DFT results

| crystal | symmetry | system | method | remark | result | measured |
|---|---|---|---|---|---|---|
| Al2TeSe4 | I4/m | -3% strain applied along the [110] axis | HSE06 hybrid DFT | - | calculated band-gap energy 2.25 eV | - |
| BeAu2SiSe4 | I-42m | - | PET-OMAD-S (machine-learned potential) | - | c44 39.31 GPa; maximum phonon frequency at Γ (simulation cell) 484.4 cm⁻¹; Poisson's ratio (Hill) 0.342; vL (polycrystal) 3.839 km/s; polycrystalline transverse sound velocity 1.880 km/s; Debye temperature derived from elastic moduli 225.1 K | - |
| MnCu8 | I4/mmm | constrained to the MnPt8 lattice | HSE06 hybrid DFT | - | electronic DOS in a window of about ±0.2 eV centered on the Fermi energy 0.296 states/eV per atom; electron spin polarization in an energy window around EF -5.13 %; largest on-site spin moment 4.622 μB | - |
| ZnAl6SiN8 | P-42m | - | HSE06 hybrid DFT | - | calculated band-gap energy 3.75 eV | - |
| NaAlSe2 | P-3m1 | - | HSE06 hybrid DFT | - | cell volume per atom 20.9 Å3/atom | NaAlSe2 (C2/c): volume 24.88 Å³/atom (diffraction) |
| Rb2ICl | Amm2 | - | DFT (PBEsol) | - | static dielectric constant κ 6.4 | - |
| RuW2AlN4 | P3m1 | - | PET-OMat-S (machine-learned potential) | without LO-TO splitting | ω_max(Γ) 832 cm⁻¹ | - |
| Hf2N2O | I4/mmm | - | SevenNet-0+D3(BJ) (machine-learned potential) | - | cell volume per atom 17.2 Å3/atom | - |